Calculated properties

crystal  space group  system  method  remark  result  measured
MgZrCoIn  No. 216  -  rev-vdW-DF2+SOC  -  hole mass (harmonic mean over directions) 1.117 m_e  -
Pd2AgCu3  No. 139  I4/mmm ordering, 67% unlike pairs  r2SCAN  -  energy of formation -0.08 eV per atom  -
ordered AlSb0.875As0.125  No. 42  -  r2SCAN+D3(BJ)  -  hole mass (harmonic mean over directions) 0.209 m_e  -
LaAg3AuSi2  No. 38  -  N12  doubtful: it includes the strain energy of another functional's geometry  energy of formation -0.45 eV per atom  -
CsInMo2O8  No. 164  -  r2SCAN-L  doubtful: it includes the strain energy of another functional's geometry  energy of formation -2.12 eV per atom  -
DyNbO4  No. 15  -  HISS  -  calculated band gap 5.98 eV  optical gap 4.93 eV (from a fit with excitons, not a Tauc plot, at room temperature, by diffuse reflectance, on a powder)
PtAgIr6  No. 123  -  HSE12s  -  calculated band gap 0.00 eV  -
CuAu-ordered GaP0.5As0.5  -  under biaxial strain of -1% in the (001) plane  GW (G0W0 from PBE)  -  calculated smallest direct gap 1.727 eV  GaP0.5As0.5 (alloy, F-43m): smallest direct gap 2.04 eV (polycrystal, 1e+17 carriers per cm³, 300 K, electroreflectance)
CrNi2Al  P42/mmc  -  r2SCAN  -  calculated band gap 0.00 eV  -
FeSi4O4  No. 65  -  r2SCAN+rVV10  -  volume 11.6 Å³ per atom  -
MgCdH4F8  No. 22  -  LDA  doubtful: it includes the strain energy of another functional's geometry  energy of formation -2.56 eV per atom  -
HoNi3B2  No. 191  -  HSE06  not the ground state  calculated band gap 0.00 eV  -
In6MoO12  No. 148  -  PBEsol+DMFT  -  largest lasting moment of a d shell in the paramagnet 0.047 μB; largest instantaneous moment of a d shell 1.545 μB  -
Sc5Ag4Si  No. 123  -  r2SCAN+SOC  -  energy of formation -0.35 eV per atom  -
PbBi2Te2Se2  P2/m  +3% uniaxial strain along [100]  rev-vdW-DF2  -  energy relative to the unstrained cell 4.034 meV/atom; uniaxial stress, positive in tension 1.368 GPa  -
ordered Mg0.25Zn0.75S  No. 215  -  r2SCAN+SOC  -  energy of formation -1.15 eV per atom  -
Be2Cd3Se2Te3  No. 160  -  r2SCAN  -  hole mass (harmonic mean over directions) 0.316 m_e  -
K2FeO4  No. 63  -  PBE0  -  net moment 0.29 μB per atom  -
Bi2O5  No. 15  -  r2SCAN  -  energy of formation -0.76 eV per atom  -
MnRu3Al2  No. 123  -  PBEsol  not the ground state; without LO-TO splitting  top optical phonon 346 cm⁻¹  -
TaTe2  No. 166  -  rVV10  -  volume 28.3 Å³ per atom  TaTe2 (C2/m): volume 26.32 Å³/atom (diffraction)
Ga5Al2P3Sb4  No. 160  under biaxial strain of +1% in the (0001) plane  MACE-MPA-0 (machine-learned potential)  -  volume 26.1 Å³ per atom  -
Au4In  I4/m  -  HSE06  -  lowest optical phonon at the zone centre (negative if imaginary) 54.96 cm⁻¹  -
Ca3CoNb2O9  P-3m1  -  r2SCAN  -  energy of formation -2.82 eV per atom  -
GdOH  No. 166  (0001) in-plane biaxial strain of +3%, no out-of-plane cell relaxation  HSE06  -  calculated band gap 3.76 eV  -
HgGe2SnTe4  Cmmm  -  LDA  doubtful: it includes the strain energy of another functional's geometry  energy of formation -0.10 eV per atom  -
CaCuO2  P4/mmm  +1.8% shear strain between [001] and [100]  LAK  -  density of states within about 0.2 eV of the Fermi level 0.181 states/eV per atom; mean Fermi velocity 6.589 10⁵ m/s; energy relative to the unstrained cell 0.422 meV/atom; shear stress 0.649 GPa  -
MoTiTe4  No. 187  -  LAK  -  density of states within about 0.2 eV of the Fermi level 0.201 states/eV per atom  -
Mg2TiAu2Ga2  No. 166  -  PBEsol  -  energy of formation -0.44 eV per atom  -
antipolar orthorhombic ZrO2  -  [010]–[001] shear strain: +1.5%  MACE-MPA-0 (machine-learned potential)  -  energy relative to the unstrained cell 0.821 meV/atom; shear stress 1.495 GPa  -
La3TaSe7  No. 63  -  SevenNet-l3i5 (machine-learned potential)  -  volume 28.5 Å³ per atom  -
A15 V3Ge  Pm-3n  -  TM  -  density of states within about 0.2 eV of the Fermi level 1.495 states/eV per atom  -